First-principles data

Ga(IO3)3 (P63); r2SCAN+rVV10; computed min. direct gap 3.92 eV; vs lab value: optical gap 3.94 eV (at an unstated temperature, by optical measurement)
Lu2O3 (#62); HSE06; computed min. direct gap 5.68 eV; density 9.97 g/cc; energy relative to the most stable decomposition products 119 meV atom⁻¹; vs lab value: Lu2O3 (Ia-3): band gap 5.5 eV (optical edge), density 9.42 g/cm³ (theoretical density)
MoCr2MgO6 (#146); r2SCAN+rVV10; computed min. direct gap 0.70 eV
TlCsSe2 (#119); HSEsol; computed min. direct gap 1.19 eV; density 6.24 g/cc
LiSiB (#216); HSE06; computed min. direct gap 2.86 eV; density 2.31 g/cc
Cs2Ca2BrCl5 (I4/mmm); HSE06; computed min. direct gap 6.39 eV
AuCoF6 (#2); r2SCAN+U; computed min. direct gap 1.87 eV
MoLi3Br6 (#189); r2SCAN+D4; computed min. direct gap 2.39 eV